Computed values

r2SCAN gives HgSn3Pb2S6 (Cm) a volume of 26.0 Å³/atom. r2SCAN predicts that Ru3Sc2Hf (P4/mmm) has a volume of 16.5 Å³/atom. HISS predicts that SnCu2S3 (Imm2) has a volume of 20.1 Å³/atom. Measurements on SnCu2S3 (Cc) find a volume of 20.06 Å³/atom (293 K, diffraction). PBEsol gives GaIn2Zr (I4/mmm) a volume of 20.1 Å³/atom. vdW-DF-cx gives Zn2AuMg (P4/mmm) a volume of 15.9 Å³/atom. HSE06 predicts that ordered MgAs0.5P3.5 (P1) (+2% biaxial strain in the (001) plane) has a volume of 20.7 Å³/atom. MACE-MPA-0 (machine-learned potential) predicts that Zr3Ti3Ge2As (P-62m) has a volume of 17.8 Å³/atom. r²SCAN+D3(BJ)-ATM predicts that SrLa2S2H4 (I4/mmm) has a volume of 17.4 Å³/atom.